## In1 N4 Ti3 (Pm-3m)
PBE results
K0: 237 GPa

## In5Sb4Bi (Cm)
PET-OMat-S (machine-learned potential) results
K0: 33 GPa

## B4 In1 P5 (Cm)
PET-OMAD-S (machine-learned potential) results
K0: 133 GPa

## Ca1 O4 Pb1 V1 (I4mm)
PET-OMat-S (machine-learned potential) results
K0: 116 GPa

## rock-salt LaS (Fm-3m)
r2SCAN results
K0: 84 GPa
observed: bulk modulus = 89 GPa (powder, synchrotron X-ray diffraction in a diamond anvil cell)

## Cu5 La2 Ni5 (Amm2)
PET-OMat-S (machine-learned potential) results
K0: 116 GPa

## Ag1 F6 Ge1 K1 (F-43m)
PBE+D3(BJ) results
K0: 40 GPa

## Fe2 N3 (P-3m1)
PET-OMat-S (machine-learned potential) results
K0: 292 GPa

## VTaC2 (P-6m2)
SevenNet-l3i5 (machine-learned potential) results
K0: 241 GPa

## Pb (Fd-3m), external pressure of 1.5 GPa
LDA results
K0: 42 GPa
observed: Pb (Fm-3m) at ambient pressure: bulk modulus = 43 GPa (300 K)

## Y2ScInN4 (R3m)
SevenNet-l3i5 (machine-learned potential) results
K0: 175 GPa

## Al3 N8 Ta3 (P-6)
SevenNet-l3i5 (machine-learned potential) results
K0: 130 GPa

## FeMn2 (P-3m1)
PET-OMat-S (machine-learned potential) results
K0: 137 GPa

## B3 MgO, using the ZnO cell parameters
MACE-MPA-0 (machine-learned potential) results
K0: 102 GPa
observed: unstrained MgO (periclase, Fm-3m): bulk modulus = 163 GPa

## Al1 N6 Sc5 (R32)
PBEsol results
K0: 174 GPa

## Mg1 Pb1 S1 Se1 (R3m)
PET-OMAD-S (machine-learned potential) results
K0: 59 GPa

## Co1 Fe1 Mn2 (F-43m)
PET-OMat-S (machine-learned potential) results
K0: 173 GPa

## ordered AgGa0.5Al0.5Te2 (I-4)
PET-OMat-S (machine-learned potential) results
K0: 41 GPa

## N1 Pa1 (P63/mmc)
r2SCAN results
K0: 198 GPa

## wurtzite CdO (P63mc)
LDA results
K0: 106 GPa
observed: CdO (Fm-3m): bulk modulus = 140 GPa

## Ru2CoNiAl4 (R-3m)
PET-OMat-S (machine-learned potential) results
K0: 185 GPa

## body-centered cubic Na
PET-OMat-S (machine-learned potential) results
K0: 8 GPa
observed: bulk modulus = 6.8 GPa (isothermal)

## In1 Te1 (P63/mmc), using the InSe cell parameters
PBE+D3(BJ) results
K0: 58 GPa
observed: In1 Te1 (I4/mcm): bulk modulus = 28.7 GPa (high-pressure diffraction)

## ordered Sb2S1.5Te1.5 (C2/m)
PBE+D3(BJ) results
K0: 35 GPa

## Cd2 Mg2 S7 Zn3 (R3m)
SevenNet-0+D3(BJ) (machine-learned potential) results
K0: 64 GPa

## Ca3 O1 Sn1 (Pm-3m), using the Sr3SnO cell parameters
r2SCAN results
K0: 23 GPa

## VNiSb (F-43m)
PBEsol results
K0: 139 GPa

## ordered Ta0.5Nb0.5C (P-6)
PET-OMAD-S (machine-learned potential) results
K0: 267 GPa

## half-Heusler MgCuSn
r2SCAN results
K0: 73 GPa

## Hf1 S5 Se1 Zr2 (P3m1)
PET-OMat-S+D3(BJ) (machine-learned potential) results
K0: 41 GPa

## CPb3 (P-4m2)
PET-MAD-S 1.6 (machine-learned potential) results
K0: 42 GPa

## Ni4 Si3 Zn3 (Pm)
SevenNet-0 (machine-learned potential) results
K0: 137 GPa